With revPBE+D3, we obtain for A15 V3Ga [Pm-3n] a magnetic moment of 0.1 μB/atom.

With HSEsol, we obtain for L12 Zr₃Al a magnetic moment of 0.0 μB/atom.

Measurements on CdCr2S4 (Fd-3m) find a saturation moment per atom of 0.8571 μB. With MS2, we obtain for spinel cadmium thiochromite a magnetic moment of 0.9 μB/atom.

Experiment gives EuTiO3 (perovskite, slightly tetragonal at low temperature, I4/mcm) a saturation moment per atom of 1.346 μB (powder, SQUID magnetometry). Calculations on cubic perovskite europium(II) titanate with BEEF-vdW yield a magnetic moment of 1.4 μB/atom.

Calculations on GdIn₃ [Pm3̄m] with r²SCAN+rVV10 (remark: in its own antiferromagnetic order) yield a magnetic moment of 0.0 μB/atom.

With BLYP, we obtain for PbFeO(BO3) [Pnma] (remark: in its own antiferromagnetic order) a magnetic moment of 0.0 μB/atom.

With rVV10, we obtain for orthorhombic iron ditelluride a magnetic moment of 0.0 μB/atom.

With r²SCAN, we obtain for La₅Ge₃ [P6₃/mcm] a magnetic moment of 0.2 μB/atom.

Calculations on MnP-type iridium monosilicide [Pnma] with LDA yield a magnetic moment of 0.0 μB/atom.

When HgCr2Se4 (Fd-3m) is measured, the net moment is 0.857 μB/atom (give or take 0.1, at 2 K, by magnetometry, on a single crystal). Calculations on spinel mercury chromium selenide with GGA-PBEsol yield a magnetic moment of 0.9 μB/atom.

Calculations on alpha-manganic oxide [Pbca] with r²SCAN+D3 (remark: in its own antiferromagnetic order) yield a magnetic moment of 0.0 μB/atom.

Calculations on GdCd₄O(BO₃)₃ [Cm] with optB86b-vdW yield a magnetic moment of 0.4 μB/atom.

Calculations on Zr₂Co [I4/mcm] with HSE (remark: in its own antiferromagnetic order) yield a magnetic moment of 0.0 μB/atom.

With vdW-DF-cx, we obtain for rubidium tetrachlorocuprate(II) (Rb₂CuCl₄) [Cmce] (remark: in its own antiferromagnetic order) a magnetic moment of 0.0 μB/atom.

Calculations on Co₄Nb₂O₉ [P3̄c1] with r²SCAN+D4 (remark: in its own antiferromagnetic order) yield a magnetic moment of 0.0 μB/atom.

With HSEsol, we obtain for manganese bismuth telluride (Bi₂MnTe₄) [R3̄m] (remark: in its own antiferromagnetic order) a magnetic moment of 0.0 μB/atom.